DFT results

AgYTe2 [P3m1, trigonal] was studied in HSE, where its computed energy gap equals 1.79 eV.
V2Rh4ZnGa [P4/mmm] was studied in GGA-PBE, where its average volume per atom equals 13.8 Å^3/atom.
Within a study of an altermagnet's splitting in HSE06 (with r2SCAN+U's k-mesh correction), MnFeAsO6 [P-421m] (remark: from a coarse k-mesh) is found to have an average altermagnetic splitting ⟨ΔE⟩ from HSE06 of 0.130 eV.
NdIn4Te5 [R-3m, rhombohedral] was studied in r2SCAN+rVV10 (remark: 4f moments left out), where its magnetic moment equals 0.00 μB/atom.
rubidium tetrafluoroaurate(III) [I4/mcm, tetragonal] was studied in DD-r2SCANH with spin-orbit coupling, where its computed energy gap equals 7.98 eV.
Within GGA-PBE, IrSn [P21/m] is found to have a theoretical density of 13.08 g/cm^3, a ΔE vs. competing phases of 33 meV atom⁻¹, a cohesive energy of 5.42 eV per atom and a density of states at the Fermi level of 0.46 per eV per atom.
Within r2SCAN+U, LiFe(PO4)F [P-1] is found to have a formation energy per atom of -2.46 eV per atom.
Fe2GeO5 [P1, triclinic] was studied in r2SCAN+U, by a search for non-collinear orders, where its net magnetic moment (non-collinear calculation) equals 5.00 μB per formula unit.
Within r2SCAN+rVV10, Cs2KAg3P2 [R-3m, rhombohedral] is found to have a theoretical density of 4.79 g/cm^3, a ΔE vs. competing phases of 64 meV atom⁻¹ and a cohesive energy of 2.74 eV per atom.
Within PBE linear response, MnCo4Al [Cmmm, orthorhombic] (transition: Curie) is found to have a paramagnetic Curie temperature θ_p from linear-response theory of 1384 K and an energy width of the spin-wave dispersion from a linear-response (LR) calculation of 1005 meV.
Within GGA-PBE, Ag2Ba2Te2S [R-3m] is found to have a formation energy per atom of -1.15 eV per atom.
LuIn3 [Pm-3m, cubic] was studied in r²SCAN, where its theoretical density equals 9.09 g/cm^3, its ΔE vs. competing phases equals -66 meV atom⁻¹, its cohesive energy equals 3.30 eV per atom and its density of states at the Fermi level equals 0.48 per eV per atom.
Within r²SCAN, Cu2MgTiO4 [Pnnm, orthorhombic] (no spin) is found to have a shear modulus G of 57 GPa and a Young's modulus E of 152 GPa.
K2SnBi2 [Ibam] was studied in GGA-PBE, where its magnetic moment equals 0.00 μB/atom.
Ti3Co5B2 [P4/mbm, tetragonal] was studied in GGA-PBE, where its theoretical density equals 7.03 g/cm^3, its ΔE vs. competing phases equals -31 meV atom⁻¹, its cohesive energy equals 5.91 eV per atom and its density of states at the Fermi level equals 0.64 per eV per atom.
zirconium silicon telluride [P4/nmm, tetragonal] was studied in optB86b-vdW, where its theoretical density equals 6.34 g/cm^3 and its density of states at the Fermi level equals 0.13 per eV per atom. In the lab, it shows a density of 6.309 g/cm³ (tetragonal, X-ray density from lattice parameters).
Within HSE, Mg2ZrBr6 [P3m1, trigonal] is found to have a computed energy gap of 1.60 eV.
BaMo6Se2S6 [R-3, rhombohedral] was studied in GGA-PBE, where its formation energy per atom equals -0.85 eV per atom.
Within r2SCAN+rVV10, (NH4)2CoCl6 [I4/m, tetragonal] is found to have a theoretical density of 2.32 g/cm^3, a ΔE vs. competing phases of 9 meV atom⁻¹ and a cohesive energy of 3.15 eV per atom.
Within r²SCAN, TmRu3Si2 [P6/mmm] is found to have a theoretical density of 9.28 g/cm^3, a ΔE vs. competing phases of 117 meV atom⁻¹ and a density of states at the Fermi level of 0.63 per eV per atom.
Within GW (G₀W₀@r2SCAN), CsCa2Br5 [I4/mcm, tetragonal] (start: r²SCAN) is found to have a computed energy gap of 7.17 eV.
NpGa2 [P6/mmm] was studied in r²SCAN, where its largest site-resolved magnetic moment equals 3.86 Bohr magnetons, its saturation magnetization equals 0.00 T, its absolute value of the spin polarization at E_F equals 0.0 % and its energy by which FM order is favored over the best competing order equals -353 meV per magnetic atom. In the lab, NpGa2 (P6/mmm) shows an ordered moment of 2.39 μB (for Np, Mössbauer spectroscopy and magnetization).
Within r²SCAN, α-MoB2 [P6/mmm] is found to have a formation energy per atom of -0.28 eV per atom. In experiments on it, the formation enthalpy is -96.3 kJ/mol (hexagonal, 298 K).
Within r²SCAN, Na2Li5Cu2Cl11 [P-1, triclinic] is found to have a theoretical density of 2.37 g/cm^3, a ΔE vs. competing phases of 41 meV atom⁻¹ and a cohesive energy of 3.24 eV per atom.